DFT (PBEsol) run on Ag3Ba2MgSn4 in P-4m2, tetragonal finished: formation energy = -0.46 eV/atom
SevenNet-l3i5 (machine-learned potential) run on Ni2Si2V in I4/mmm, tetragonal finished: V/N = 12.9 A^3/atom
PET-OMAD-S (machine-learned potential) run on OSe3Te in P1, triclinic finished: V/N = 24.1 A^3/atom
DFT (PBEsol) run on GdVO4 in I41/amd, +1.5% uniaxial strain along [110], other dimensions held finished: average nearest-neighbor distance = 1.820 angstrom, min. O–1NN distance = 1.714 angstrom, longest O bond length in the first coordination shell = 1.714 angstrom
DFT (r2SCAN) run on MgHgSeTe in Pmm2 (remark: without LO-TO splitting) finished: highest phonon wavenumber at q = 0 (without LO–TO splitting) = 273 cm-1
SCAN run on NiSn3Sr in I4mm, tetragonal finished: DOS within ~0.2 eV of EF = 0.336 states/eV per atom
r2SCAN+rVV10 run on Mo2S3Te, two-dimensional (2D) nanosheet (remark: doubtful) finished: ionization potential (IP) = 6.18 eV
hybrid DFT (HSE06) run on CoNiSi2W2 in R-3m, rhombohedral finished: theoretical bandgap = 0.00 eV
MACE-MPA-0 (machine-learned potential) run on CGeSi in I-4m2, tetragonal (remark: doubtful: it relaxed to a cell whose proportions differ from the given one's by over 8%) finished: V/N = 14.1 A^3/atom
DFT (r2SCAN) run on CaCu4MgSb4Sr2 in C2/m, monoclinic, +0.5% (001) biaxial strain finished: V/N = 23.9 A^3/atom
hybrid DFT (HSE06) run on MgLa2Zn3 in P4/mmm finished: DOS within ~0.2 eV of EF = 0.722 states/eV per atom
DFT (PBEsol) run on Ru2VO6 in Cmmm finished: DOS within ~0.4 eV of EF = 0.549 states/eV per atom, shear modulus (VRH average) = 102.2 GPa, E_VRH = 272.9 GPa, total-energy difference E − E(ordered P42/mnm) = 1.376 meV/atom, ν (Hill average) = 0.335, isotropic aggregate VP = 8.008 km s⁻¹
hybrid DFT (HSE06) run on SrZnSi2O6 in R-3 finished: V/N = 12.0 A^3/atom
hybrid DFT (HSE06) run on SbScSe3, two-dimensional (2D) nanosheet, biaxial strain ε∥ = +1.6% finished: theoretical bandgap = 1.55 eV
AM05 run on S2SeSn2Te in P21/m, monoclinic (remark: doubtful: it includes the strain energy of another functional's geometry) finished: formation energy = -0.33 eV/atom
DFT (PBEsol) run on Cu2MnNi5 in I4/mmm, tetragonal finished: V/N = 10.8 A^3/atom
PBEsol+DMFT run on NiGa2S4 in C2/m, -4.5% biaxial strain in the (001) plane, other dimensions held finished: long-time d-shell moment in the paramagnet (maximum over sites) = 0.985 Bohr magnetons, maximum equal-time d-shell moment = 1.293 Bohr magnetons
BEEF-vdW run on Co3Ni3Ru in R3m, rhombohedral finished: DOS within ~0.2 eV of EF = 1.387 states/eV per atom, electron spin polarization in an energy window around EF = -54.34 %, maximum spin magnetic moment on a single atom = 1.725 Bohr magnetons
hybrid DFT (HSE06) run on CGe4Si7 in P3m1, trigonal, +0.75% (0001) biaxial strain finished: theoretical bandgap = 0.00 eV
EAM (force field) run on Co4CuNi2Pt in P4mm, tetragonal finished: V/N = 11.6 A^3/atom
DFT (PBEsol) run on Ge2MoV2 in P4/mbm, tetragonal, +1% (110) biaxial strain finished: V/N = 14.3 A^3/atom
hybrid DFT (HSE06) run on AlCr3N2 in P63/mmc, hexagonal finished: DOS within ~0.4 eV of EF = 0.259 states/eV per atom, electron spin polarization in an energy window around EF = 13.08 %, maximum spin magnetic moment on a single atom = 2.686 Bohr magnetons
DFT (r2SCAN) run on CaAg2Sn2 in I4/mmm (remark: doubtful: it includes the strain energy of another functional's geometry) finished: formation energy = -0.30 eV/atom
DFT (PBEsol) run on Fe5Ge in P4/mmm (remark: doubtful: it relaxed to a cell whose proportions differ from the given one's by over 8%) finished: C13 = 170.3 GPa, C33 = 316.5 GPa, C44 = 117.3 GPa, maximum spin magnetic moment on a single atom = 2.401 Bohr magnetons, ν (Hill average) = 0.303, isotropic aggregate VP = 5.950 km s⁻¹
TASK run on H2Ra2S in I4/mmm, tetragonal finished: absorption edge at α = 10 μm⁻¹ = 4.866 eV, R(589 nm) = 10.41 %, optical constant n at 589 nm = 1.953, k (589 nm) = 0.000, optical constant n at 193 nm = 2.551, k (193 nm) = 0.784
N12 run on UV2 in Fd-3m, cubic, uniaxial strain ∥ [001]: +3% finished: DOS within ~0.2 eV of EF = 2.133 states/eV per atom, elastic strain energy = 7.487 meV/atom, axial stress under uniaxial loading (tensile positive) = 5.156 GPa
rVV10 run on C8H14O4 in P1, triclinic, under an applied pressure of 2 GPa (remark: doubtful) finished: electron effective mass = 7.22 m₀
DFT (r2SCAN) run on MgZnGa2Al2O8 in Imm2, -1.5% biaxial strain in the (001) plane, other dimensions held finished: absorption edge at α = 10 μm⁻¹ = 5.611 eV, R(589 nm) = 8.314 %, optical constant n at 589 nm = 1.810, k (589 nm) = 0.000, optical constant n at 193 nm = 2.032, k (193 nm) = 0.241
DFT (r2SCAN) run on lithium pertechnetate in Cmcm, orthorhombic, keeping the LiMnO4 lattice finished: absorption edge at α = 10 μm⁻¹ = 3.640 eV, R(589 nm) = 16.74 %, optical constant n at 589 nm = 2.385, k (589 nm) = 0.000, optical constant n at 193 nm = 2.679, k (193 nm) = 1.028
WC run on alpha-lead fluoride in Pnma, orthorhombic finished: V/N = 15.6 A^3/atom [lab value: volume = 15.91 Å³/atom (diffraction)]
SevenNet-0 (machine-learned potential) run on K3NaNb4O12 in Im-3m finished: V/N = 13.2 A^3/atom
TM run on FeIn in P6/mmm, hexagonal, parallel spin alignment finished: DOS within ~0.2 eV of EF = 0.501 states/eV per atom, electron spin polarization in an energy window around EF = -29.08 %, maximum spin magnetic moment on a single atom = 2.138 Bohr magnetons